First-principles data

Q: What does DFT-PBEsol give for an orthorhombic WMo2Ge6(010) slab [Immm] (12.3 Å thick layer)?
A: The work function is 4.5 eV.

Q: What does SOGGA give for an isolated sheet of triclinic CuC3NH4I [P-1] (thickness of 2 layers)?
A: The electron affinity is 3.4 eV.

Task: estimate the DFT-HSE06 result for an orthorhombic Y3ZnN(100) slab [Cmcm] (3.5 Å thick layer) (remark: doubtful: it includes the strain energy of another functional's geometry).
Answer: surface energy 1.0 J/m²

Q: What does WC give for Bi substituting for Si in Mg2SiO4 [P-3m1] (1 in 6)?
A: The net spin moment of the cell is 1 μB and the largest spin moment on one atom is 0.264 μB.

Task: estimate the SCAN+rVV10 result for a monoclinic CuSnSbSe3(110) slab [P2_1/m] (10.7 Å thick layer) (remark: doubtful: it includes the strain energy of another functional's geometry).
Answer: surface energy 0.3 J/m²

Task: estimate the DFT-r2SCAN result for monoclinic ScPdAu4 [C2/m].
Answer: lattice constant a 5.079 Å, lattice constant b 8.717 Å, lattice constant c 5.051 Å, density 15.07 g/cm³, mean distance to the nearest neighbour 2.822 Å and β of the conventional cell 112.3 °

Q: What does revTPSS give for Ba6As4BiSb [P31m] (remark: doubtful: it includes the strain energy of another functional's geometry)?
A: The formation energy is -1.1 eV per atom.

Q: What does TASK give for a tetragonal PdCuZnAl(110) slab [P4mm] (12.9 Å thick layer)?
A: The work function is 4.5 eV.

Task: estimate the DFT-HSE06 result for rhombohedral RbLaSe2 [R-3m].
Answer: lattice constant a 4.459 Å, lattice constant c 23.90 Å, density 4.629 g/cm³, mean distance to the nearest neighbour 3.152 Å and shortest distance between two atoms 3.036 Å
Experiment gives RbLaSe2 (R-3m) a = 4.431, c = 23.71 Å (153 K, diffraction).

Task: estimate the DFT-PBEsol result for the (10-11) surface of Mg4Au2In [R-3m] (11.9 Å film).
Answer: density of states within about 0.2 eV of the Fermi level 0.434 states/eV per atom

Task: estimate the DFT-HSE06 result for a Na substitutional on Sr in cubic SrCa7 [Fm-3m] (substituted fraction x = 1/4) (remark: doubtful: it includes the strain energy of another functional's geometry).
Answer: substitution energy 0.2 eV

Task: estimate the DFT-PBEsol result for a Se substitutional on As (site 2 of 2) in rhombohedral Ga7P3As4 [R3] (substituted fraction x = 1/8) (remark: doubtful).
Answer: substitution energy 0.5 eV